Calculated properties

PBE run on B1 VC (001), film 8.3 angstroms in thickness finished: electronic density of states near the Fermi level (within about 0.2 eV) = 0.606 states/eV per atom
LDA run on FeB-type TiSi (100) (Pnma), film 6.5 angstroms in thickness finished: electron work function = 2.90 eV
r2SCAN run on Fe3NiAs2 (Pmn21) finished: magnetic moment = 1.00 μB per atom
PBE+D3(BJ) run on AuCuIn2O4 (010) (C2/m), film 6.6 angstroms in thickness (remark: doubtful: it includes the strain energy of another functional's geometry) finished: E_surf = 1.09 J m-2
PBEsol run on Ta2VC3 (Immm), (010) surface, 4.4 Å film finished: E_surf = 1.85 J m-2
PBEsol run on TaSiC2 (11-20) (R3m), film 6.4 angstroms in thickness finished: E_surf = 2.07 J m-2
PBE run on InAlO3 (11-20) (R3m), film 6.6 angstroms in thickness finished: IP = 6.47 eV
rev-vdW-DF2 run on HfWMo2SeTe7 (Pm) finished: D_calc = 8.235 g/cm³, mean nearest-neighbour (NN) spacing = 2.709 angstrom, unit-cell edge length a = 6.222 angstrom, unit-cell parameter b = 3.573 angstrom, c-axis length = 13.84 angstrom, interaxial angle β in the conventional cell = 90.11 °
rev-vdW-DF2 run on antifluorite Ir2P (111), film 6.5 angstroms in thickness (remark: doubtful: it includes the strain energy of another functional's geometry) finished: E_surf = 2.18 J m-2
r2SCAN run on B20 CoSi, neutral vacant silicon site (VSi), 32 atoms/cell (remark: doubtful: the moment doesn't fit the electron count, so bands are partly filled on this k-mesh) finished: total magnetization of the cell = 5.189 μB, maximum local spin moment = 0.858 μB
revPBE run on ordered Al0.625Ga0.375N (Cm) (remark: doubtful: it includes the strain energy of another functional's geometry) finished: heat of formation = -0.85 eV per atom
r2SCANh+D4 run on wurtzite ZnO (10-10), film 5.7 angstroms in thickness finished: CBM depth below vacuum = 4.03 eV; vs observed: electron affinity = 4.6 eV ((10-10) face)
LDA run on Sc4InN5 (R-3m), O substituting for N (site 2 of 3), 6.67% O finished: computed maximum bandgap in the neighbourhood of the Fermi energy = 0.517 eV, computed occupied-unoccupied gap = 0.000 eV
PBEsol run on ordered Mg0.8Zn0.2O (R-3m), gold at the zinc position (AuZn), on 1 of 4 sublattice sites finished: unit-cell edge length a = 3.001 angstrom, c-axis length = 37.01 angstrom, avg. dopant–NN distance (6 neighbors) = 2.293 angstrom, per-atom volume change ΔV/V0 = 2.474 %
MACE-MPA-0 (machine-learned potential) run on Na2Be3S4 (P-6m2), neutral vacant sulfur site (VS) (3-fold site), 27-site supercell, all Δμ = 0 relative to the elemental phases finished: ΔEf = 4.64 eV
SCAN run on Ge3Si3N8 (P-6) finished: computed maximum bandgap in the neighbourhood of the Fermi energy = 3.479 eV, computed occupied-unoccupied gap = 3.479 eV
optB88-vdW run on ReTe2 (001) (Pa-3), film 6.5 angstroms in thickness (remark: doubtful: it includes the strain energy of another functional's geometry) finished: E_surf = 0.43 J m-2
PBEsol run on pyrite-type PtSb2 (001) (Pa-3), film 9.7 angstroms in thickness finished: E_surf = 0.91 J m-2
SevenNet-0 (machine-learned potential) run on TaV2Co6Ni3 (R-3m) finished: heat of formation = -0.21 eV per atom
r2SCAN+D3(BJ) run on Bi2S3 (R-3m), ultrathin sheet, 3-layer finished: energy of cleavage = 0.31 J m-2
PBEsol run on Zr3CN2 (001) (I4/mmm), film 20.9 angstroms in thickness finished: electronic density of states near the Fermi level (within about 0.2 eV) = 0.256 states/eV per atom
vdW-DF-cx run on In2CO (R3m), neutral vacant carbon site (VC), 28 atoms/cell finished: electronic density of states near the Fermi level (within about 0.4 eV) = 0.154 states/eV per atom
SevenNet-0 (machine-learned potential) run on AlW2Mo3 (Pm) finished: heat of formation = -0.07 eV per atom
PET-MAD-S 1.6 (machine-learned potential) run on IrAuIn4 (R-3m) finished: K0 = 86 GPa
PBE run on RuIr, slab model of the (110) surface, thickness ≈ 8 Å, indexed as {100} in the underlying cubic cell, Ge substituted for the outermost Ir finished: electron work function = 4.30 eV
PBEsol run on HfNbO4 (I-4m2) finished: unit-cell edge length a = 3.965 angstrom, c-axis length = 10.20 angstrom, D_calc = 6.944 g/cm³, mean nearest-neighbour (NN) spacing = 2.035 angstrom, smallest interatomic separation = 2.029 angstrom
PBE run on NiAs-type SnCu (10-10), film 10.9 angstroms in thickness finished: mean nearest-neighbour (NN) spacing = 2.605 angstrom, z_max − z_min of the slab's atomic positions = 9.258 angstrom, smallest interatomic separation = 2.523 angstrom
LAK run on AlBN2 (P3m1), (11-20) surface, 8.6 Å film finished: CBM depth below vacuum = 2.27 eV
HSE06@PBE run on MoO3-II (P21/m), sheet, 2 layers finished: computed band gap = 3.28 eV; vs observed: bulk MoO3 (Pnma): band gap = 2.9 eV
PBE run on Ni3In2Bi2 (C2/m) finished: lowest Γ-point phonon frequency excluding acoustic modes (imaginary reported as negative) = 51.06 1/cm
PBE run on NiAs-type CrSb (P63/mmc), (11-20) surface, 8.0 Å film finished: mean nearest-neighbour (NN) spacing = 2.691 angstrom, z_max − z_min of the slab's atomic positions = 6.281 angstrom, smallest interatomic separation = 2.675 angstrom
PBE+D3(BJ) run on FeCoO4 (P2/m) finished: magnetic moment = 0.50 μB per atom